compound  symmetry  case  theory  remark  result  experiment
hexagonal GeSi₂C₃  P6₃mc  -2.4% biaxial strain in (112̄0), no Poisson relaxation  DFT (PBE)  -  average electron effective mass 0.41 m0  -
tetragonal Yb₂SO  P4/mmm  -  MACE-MPA-0+D3(BJ) (machine-learned potential)  -  V/N 17.4 Å³/atom  -
hexagonal Hf₃Si₃N₈  P6̄  -  DFT (PBEsol)  -  V/N 13.4 Å³/atom  -
K2SeBr6  Fm-3m  -  DFT (PBEsol)  -  V/N 30.8 Å³/atom  volume 30.91 Å³/atom (diffraction)
hexagonal MnP₂O₇  P6₃/m  ↑↓↑↓ spin stacking of (0001) planes  DFT (PBEsol)  -  largest on-site spin moment 2.353 μB; energy relative to the FM-initialized state 0.07 meV per Mn atom  -
orthorhombic TaTi₂IrO₈ (tantalum titanium iridium oxide)  Pmmm  -  BLYP  doubtful: it includes the strain energy of another functional's geometry  formation enthalpy -2.60 eV atom⁻¹  -
tetragonal LaLuAl₂O₆ (lanthanum lutetium aluminum oxide)  I4̄2m  under biaxial strain of +1% in the (001) plane  PBE+D4  -  calculated lowest direct bandgap 3.930 eV  -
wurtzite ZnO  P63mc  -  revPBE+D3(BJ)  -  V/N 12.2 Å³/atom  volume 11.90 Å³/atom (293 K, diffraction)
trigonal Sc₂CS  P3m1  -  PET-OMAD-S (machine-learned potential)  -  formation enthalpy -0.86 eV atom⁻¹  -
tetragonal hafnium titanate (HfTiO₄)  P4̄m2  -  PW91  doubtful  directional harmonic mean hole mass ⟨1/mh*⟩⁻¹ 1.247 m0  -
CdSn₅O₆ (cadmium tin oxide)  -  2D sheet, in the unit cell of MgSn₅O₆  PBE+D3(BJ)+U  doubtful  IP 4.92 eV  -
tetragonal In₂PAs  P4̄m2  under biaxial strain of -1.2% in the (001) plane  PET-MAD-S 1.6+D3(BJ) (machine-learned potential)  -  V/N 26.4 Å³/atom  -